{"compound": "B4NP2As", "space_group": "P3m1", "system": "at 7.5 GPa", "method": "r2SCAN0", "remark": "doubtful", "calculated smallest direct gap [eV]": 1.468}
{"compound": "Ba2C3", "space_group": "Pnnm, no. 58", "method": "r²SCAN", "calculated smallest direct gap [eV]": 1.201}
{"compound": "TlCu3Se2", "space_group": "C2/m, no. 12", "method": "GW (G0W0@r2SCAN)", "calculated smallest direct gap [eV]": 0.557}
{"compound": "MgHgZnSe3", "space_group": "Imm2", "system": "on the lattice of MgHgZnS3", "method": "DD-r2SCANH", "calculated smallest direct gap [eV]": 2.261}
{"compound": "Li3NbO4", "space_group": "I-42m, no. 121", "system": "on the lattice of Li3VO4", "method": "HSE", "calculated smallest direct gap [eV]": 7.121}
{"compound": "PbS2O8", "space_group": "C2/m, no. 12", "method": "HSE", "calculated smallest direct gap [eV]": 2.470, "median energy of the optical transitions [eV]": 9.629}
{"compound": "K4NiPdS4", "space_group": "C2/m, no. 12", "system": "-1.2% biaxial strain in the (001) plane", "method": "DD-r2SCANH", "calculated smallest direct gap [eV]": 3.100}
{"compound": "Cu2HgGeS2Te2", "space_group": "C2, no. 5", "method": "MGGAC", "calculated smallest direct gap [eV]": 0.529}
{"compound": "ordered Y3Sc0.5Ga0.5N4", "space_group": "P2/m, no. 10", "system": "+3% biaxial strain in the (001) plane, other dimensions held", "method": "LDA", "calculated smallest direct gap [eV]": 0.246}
{"compound": "CdTe", "space_group": "R3m, no. 160", "method": "PBE0-1/3", "calculated smallest direct gap [eV]": 2.720, "shear modulus (Hill average) [GPa]": 15.15, "Young's modulus (Hill average) [GPa]": 40.54, "elastic constant C11 [GPa]": 63.44, "elastic constant C12 [GPa]": 33.42, "elastic constant C13 [GPa]": 27.34, "lab value": "CdTe (F-43m): shear modulus 14.2 GPa, Young's modulus 36.5 GPa (polycrystal, 298 K, hot-pressed Irtran); CdTe (zincblende, F-43m): band gap 1.43 eV (298 K)"}
{"compound": "Ruddlesden-Popper Ba2SnO4", "space_group": "I4/mmm", "method": "GGA-PBEsol", "calculated smallest direct gap [eV]": 3.127}
{"compound": "ordered In0.5Al0.5Se", "space_group": "I-42d, no. 122", "system": "at 2 GPa", "method": "HSE", "calculated smallest direct gap [eV]": 2.122, "hole mass (harmonic mean over directions) [m_e]": 0.403}
{"compound": "RbTlSc2Se4", "space_group": "P-6m2", "system": "on the lattice of RbTlSc2S4", "method": "rSCAN", "calculated smallest direct gap [eV]": 1.843}
{"compound": "CaSnS2", "space_group": "P4/nmm, no. 129", "system": "started as P21/m", "method": "vdW-DF-cx", "calculated smallest direct gap [eV]": 0.622}
{"compound": "Mg2Pb5S5Se2", "space_group": "Cm", "system": "-3% uniaxial strain along [010]", "method": "HLE16", "calculated smallest direct gap [eV]": 1.795}
{"compound": "ordered Mg0.5Hg0.25Zn0.25Te", "space_group": "Cm, no. 8", "method": "MGGAC", "calculated smallest direct gap [eV]": 2.112}
{"compound": "NaLiGe2Cl6", "space_group": "R3", "method": "vdW-DF2", "calculated smallest direct gap [eV]": 3.346}
{"compound": "Sb2AsS2", "space_group": "C2/m, no. 12", "system": "+1.5% biaxial strain in the (100) plane", "method": "HSE06+D3", "calculated smallest direct gap [eV]": 0.857, "energy relative to the unstrained cell [meV/atom]": 2.522, "mean in-plane stress, positive in tension [GPa]": 1.162}
{"compound": "Cd2InSbO6", "space_group": "R3, no. 146", "method": "HSE", "calculated smallest direct gap [eV]": 2.407, "hole mass (harmonic mean over directions) [m_e]": 2.393}
{"compound": "Au2GeSe3", "space_group": "Cmc21", "method": "HSE06+D3(BJ)", "calculated smallest direct gap [eV]": 1.887}
{"compound": "ZnSiPAs", "space_group": "Cc, no. 9", "method": "GGA-PBEsol", "calculated smallest direct gap [eV]": 1.033}
{"compound": "ordered Ga0.5Al0.5P0.625As0.375", "space_group": "Pmm2, no. 25", "method": "PBE0", "calculated smallest direct gap [eV]": 2.848, "median energy of the optical transitions [eV]": 5.972}
{"compound": "SiO2", "space_group": "P1, no. 1", "method": "GLLB-SC", "calculated smallest direct gap [eV]": 10.44, "lab value": "SiO2 (P42/mnm): optical gap 8.75 eV (single crystal, 290 K, optical absorption threshold)"}
{"compound": "NaNbO3", "space_group": "P4mm, no. 99", "system": "+1.8% shear strain between [001] and [110]", "method": "GLLB-SC", "calculated smallest direct gap [eV]": 4.940, "lab value": "unstrained NaNbO3 (Pbcm): smallest direct gap 4.45 eV (295 K, spectroscopic ellipsometry)"}